Calculated properties

compound & symmetry & case & method & remark & result & experimental value \\
\hline
SrRu2O4 (strontium ruthenium oxide) & #62 & - & r²SCAN & - & calculated least direct gap 0.27 eV & - \\
BN & F-43m & - & HSE & - & calculated band gap 5.79 eV & band gap = 6.4 eV (zincblende, 300 K) \\
Sr2NiGa5Si (strontium nickel gallium silicide) & #63 & - & r²SCAN & - & formation energy -0.50 eV per atom & - \\
(NO2)Zr2(PO4)F6 & #109 & - & r²SCAN & - & magnetic moment 0.00 μB per atom & - \\
(10-14) K2Na2CdSbAs surface & #160 & - & r²SCAN & - & surface energy 0.25 J/m² & - \\
Mn5SiO12 & #12 & - & r2SCAN+U & - & volume 9.0 Å³ per atom & - \\
Ir-Ag compound IrAg & #10 & ISPIN = 1 & r²SCAN & - & formation energy 0.07 eV per atom & - \\
EuTa2S6 (europium tantalum sulfide) & #14 & - & r²SCAN & - & formation energy -1.41 eV per atom & - \\
Sc3WO6 (scandium tungsten oxide) & #155 & - & r2SCAN+U & - & shear modulus 75 GPa; Young's modulus 199 GPa & - \\
Mo3N4 (molybdenum nitride) & #12 & - & r²SCAN & - & volume 10.2 Å³ per atom & - \\
NiPd11Tl4H3 (nickel palladium thallium hydride) & #47 & - & r²SCAN & the magnetic order is undecided & largest atomic moment 0.73 μB; magnetisation 0.03 T; size of the spin polarisation at Fermi level 40 %; lead of parallel spins over the best other order 1.1 meV per magnetic atom & - \\
SrCa2MnAsF5 & #186 & - & r2SCAN+U & - & calculated least direct gap 2.09 eV & - \\
CuFeO2 (copper iron oxide) & #7 & - & r2SCAN+U & - & density 4.55 g/cm³; energy above competing phases 149 meV/atom & CuFeO2 (delafossite, R-3m): density = 5.41 g/cm³ \\
RbFeO2 (rubidium iron oxide) & #33 & - & r2SCAN+U & - & magnetic moment 0.00 μB per atom & - \\
TiSiOF6 & #160 & - & r2SCAN+rVV10 & - & formation energy -3.40 eV per atom & - \\
Y-Zn compound YZn2 & #74 & - & r²SCAN & - & formation energy -0.45 eV per atom & formation enthalpy = -143.8 kJ/mol (powder, 298 K, zinc vapour pressure by dew point) \\